Computed values

Q: What does r2SCAN give for FeCo7 (space group #187)?
A: The area-averaged γ of the equilibrium crystal shape (ECS) is 2.29 J m⁻², the flatness of the crystal's equilibrium form is 1, the degree of elongation of the equilibrium particle shape is 1.04, the degree of sphericity of the equilibrium crystal habit is 0.96 and the E_form (5 nm NP) is 0.241 eV per atom.

Q: What does r2SCAN give for a fluorine interstitial defect in ScFeB4 (space group #55)?
A: The E_bind (single F interstitial) is -1.22 eV, the relaxation volume of one F interstitial is 19.7 Å^3 and the change in total cell magnetisation on addition of one fluorine atom is 7.89 Bohr magnetons.

Task: estimate the r²SCAN+rVV10 result for NaInSe2 (space group #122).
Answer: formation energy per atom -1.0 eV per atom

Q: What does r2SCAN give for BeGeAsP (space group #9)?
A: The total (electronic + ionic) dielectric constant ε_0 for screening of a point charge is 11.5.

Q: What does r²SCAN+rVV10 give for GaCrTe3 (space group #148)?
A: The formation energy per atom is -0.3 eV per atom.

Task: estimate the r2SCAN result for Hf36C30F (space group #12) (non-spin-polarized).
Answer: average volume per atom 13 Å3/atom

Q: What does r²SCAN+rVV10 give for HgTl2 (space group I4/mmm)?
A: The degree of elongation of the equilibrium particle shape is 1, the flatness of the crystal's equilibrium form is 1.009, the area-averaged γ of the equilibrium crystal shape (ECS) is 0.48 J m⁻², the E_form (5 nm NP) is 0.101 eV per atom and the degree of sphericity of the equilibrium crystal habit is 0.97.

Task: estimate the r²SCAN+rVV10 result for Hg2CdTe2S (space group #9).
Answer: compression modulus 48 GPa

Task: estimate the an independent-particle absorption spectrum (r²SCAN+U, shifted to HSE06's gap) result for La2FeGaO6 (space group P21/c) (gap: HSE06, wavelength: 589, thickness: 500).
Answer: computed optical absorption edge minus bandgap 0.47 eV, real part of the complex refractive index at 589 nm 2.20 and birefringence Δn at 589 nm 0.032

Q: What does r2SCAN give for the (100) surface of rock-salt TiN (space group Fm-3m)?
A: The r²SCAN adsorption energy of CO is -0.75 eV.

Task: estimate the r2SCAN result for LaCu8Al4 (space group #139).
Answer: mean energy for a set of vacant lattice sites 1.31 eV

Task: estimate the PBEsol result for FeZr23N12 (space group #25).
Answer: largest atomic magnetic moment 2.11 Bohr magnetons, magnetization 0.00 T, absolute DOS spin polarization at E_F 0.00 % and energy by which FM order is favored over the best competing order -30 meV per magnetic atom

Task: estimate the r2SCAN result for Ba2Pt4As2P (space group #119).
Answer: crystal density 10.72 g/cc, energy relative to competing phases 67 meV per atom, atomisation energy per atom 4.90 eV per atom and Fermi-level density of states 0.61 per eV per atom

Q: What does r²SCANh give for Ag8Cd15Ga8SnS32 (space group #1)?
A: The formation energy per atom is -0.7 eV per atom.

Task: estimate the G₀W₀@r²SCAN result for Ba2Ta2O7 (space group #71).
Answer: computed G₀W₀ gap 4.11 eV

Task: estimate the r2SCAN result for the (01-12) face of Mn4Fe2Ga3 (space group #164).
Answer: WF 4.2 eV

Q: What does r2SCAN give for CaAg2 (space group #74)?
A: The compression modulus is 56 GPa.

Task: estimate the the study of adsorption in HSE06+D4 (starting from r²SCAN's structures) result for the (110) surface of chalcopyrite MgSiP2 (space group I-42d) (slab: large).
Answer: adsorption energy E_ads of CO calculated using HSE06 with the D4 dispersion correction -0.62 eV

Task: estimate the r2SCAN result for Dy5Zn3 (space group #123).
Answer: compression modulus 55 GPa

Q: What does r2SCAN give for the (001) face of Zr2PdSb3 (space group #115)?
A: The adsorption energy E_ads of F at the r2SCAN level is -0.993 eV.

Task: estimate the r2SCAN result for a neutral sulfur vacancy in Zn3BeS4 (space group #121) (under sulfur-rich conditions).
Answer: E_f 3.8 eV

Q: What does G₀W₀@r²SCAN (with r²SCAN's spin-orbit coupling added) give for ordered Mg0.25Cd0.25Zn0.5S (space group #121)?
A: The computed minimum direct band gap (G0W0+SOC) is 3.71 eV and the computed energy difference between the lowest direct and fundamental quasiparticle gaps (G₀W₀ including spin–orbit coupling) is 0.00 eV.

Q: What does r²SCAN+U give for monoclinic MnV2O6?
A: The computed minimum direct energy gap is 1.44 eV.
Experimentally, MnV2O6 (C2/m) has a smallest direct gap of 1.44 eV (powder, diffuse reflectance).

Task: estimate the r²SCAN+rVV10 result for the (10-12) surface of 4H-SiC (space group P63mc) (remark: may be polar).
Answer: surface energy σ 3.9 J m⁻²
In experiments on SiC (phase not stated), the mean surface energy is 2.8 J/m² (ceramic).